First-principles data

LiIn [Pm-3m], (110) slab, thickness t = 14.2 Å by optB86b-vdW → workfunction 3.60 eV
Cu$_{2}$SnBi [P-6m2], substitutional arsenic on the tin site, 1 out of 8 by DFT-PBE → ΔE$_{sub}$ 0.22 eV
In$_{3}$P$_{2}$As [Pmm2], neutral antisite indium on the arsenic sublattice, cell size N$_{atoms}$ = 24 by DFT-r2SCAN (remark: doubtful: the moment doesn't fit the electron count, so bands are partly filled on this k-mesh) → total magnetization of the cell 0.783 μ_B, largest local magnetic moment (spin contribution) 0.122 μ_B
CuFe$_{2}$O$_{4}$ [Fd-3m] by DFT-PBEsol → net spin moment 0.43 μ_B/atom; vs experiment: saturation moment per atom = 0.186 μB (spinel, 0 K)
CoNiGeSi [Pmc2$_{1}$], (010) slab, thickness t = 5.8 Å by DFT-PBEsol → mean distance to the closest neighbouring atom 2.244 angstrom, film thickness t from the outermost nuclear positions 4.502 angstrom, shortest interatomic distance d$_{min}$ 2.211 angstrom
Hf$_{2}$SnS$_{3}$Se$_{3}$ [Cm], ultrathin sheet, layer number N = 1 by PBE0@PBE → ionisation energy 6.75 eV
CsGaS$_{2}$-mC16 by DFT-r2SCAN → lattice parameter along the a axis 7.492 angstrom, lattice parameter b 12.33 angstrom, lattice parameter c 5.923 angstrom; vs experiment: a = 7.388, b = 12.128, c = 5.899 Å (monoclinic KFeS2 type, chains, single crystal, 293 K, single-crystal XRD, on the paper's own axes)
TiS [P-6m2], (11-20) slab, thickness t = 9.8 Å by PET-OMat-S (machine-learned potential) → surface energy γ 1.43 J/m²
SrTiO$_{3}$ [P6$_{3}$/mmc], neutral titanium vacancy (site 1 of 2), cell size N$_{atoms}$ = 30 by DFT-PBEsol → average outward displacement of the defect's nearest neighbors 0.105 angstrom, displacement d$_{max}$ of the most displaced host atom 0.455 angstrom
L10 NiCu, (110) slab, thickness t = 7.1 Å by DFT-PBE → mean distance to the closest neighbouring atom 2.464 angstrom, film thickness t from the outermost nuclear positions 5.326 angstrom, shortest interatomic distance d$_{min}$ 2.439 angstrom
ordered Zn$_{0.5}$Hg$_{0.5}$S$_{0.5}$Te$_{0.5}$ [R3m] by Stillinger-Weber (force field) → mean atomic volume 26.6 A^3/atom
chalcopyrite CuInTe$_{2}$ by DFT-PBEsol (remark: doubtful: the gap is so narrow that the bands may be crossed or inverted) → calculated band gap 0.07 eV; vs experiment: band gap = 0.95 eV (chalcopyrite, 298 K)
H$_{2}$P$_{2}$ZrO$_{6}$, neutral phosphorus vacancy in a sheet, cell size N$_{atoms}$ = 33 by DFT-PBE → vertical distance between the top and bottom atoms 6.109 angstrom, average outward displacement of the defect's nearest neighbors -0.474 angstrom, displacement d$_{max}$ of the most displaced host atom 1.584 angstrom
ordered W$_{0.5}$Mo$_{0.5}$ [Imma], (001) slab, thickness t = 13.3 Å by DFT-PBE → workfunction 4.63 eV
RuIr [P4/mmm] by WC → electronic DOS in a window of about ±0.2 eV centered on the Fermi energy 0.931 states/eV per atom, average electron speed at the Fermi level 6.689 10⁵ m/s
TiPtSe$_{3}$Te, substitutional arsenic on the tellurium site in a sheet, 25% As substitution by DFT-PBE (remark: doubtful) → workfunction 4.68 eV